NaY(SeO3)2 (R3) / DFT-HSE06 / calculated electronic band gap 5.06 eV
GaSb3O6 (Cc) / r²SCANh / calculated electronic band gap 4.24 eV
RbHg2Br5 (P21/m) / G0W0 with spin-orbit coupling / calculated electronic band gap 3.87 eV
Cu2GaAlSe4 (I-4, #82) / r²SCAN+rVV10 / calculated electronic band gap 1.01 eV [measured: CuAl0.5Ga0.5Se2 (alloy): band gap 2.21 eV (single crystal, 10 K, from A exciton series, wavelength-modulated reflectivity)]
BiSb (R3m, #160) / DFT-HSE06 / calculated electronic band gap 0.06 eV
Li5TaO5 (C2/m, #12) / G0W0 with spin-orbit coupling / calculated electronic band gap 6.33 eV
ZnInPS (R3m, #160) / DFT-HSE06 / calculated electronic band gap 1.68 eV
CsSmSe4 (P4/nbm, #125) / r²SCAN+rVV10 (remark: 4f levels left out) / calculated electronic band gap 0.81 eV
GaAlAsP (R3m, #160) / evGW0 / calculated electronic band gap 2.45 eV
Ca6YMn(BO3)6 (P-1, #2) / r²SCAN+U / calculated electronic band gap 1.55 eV
BiScS3 (R3c, #161) / DFT-HSE06 / calculated electronic band gap 2.45 eV
Sr3BiN (Pm-3m) / DFT-HSE06 / calculated electronic band gap 0.94 eV [measured: band gap 0.89 eV (powder, diffuse reflectance)]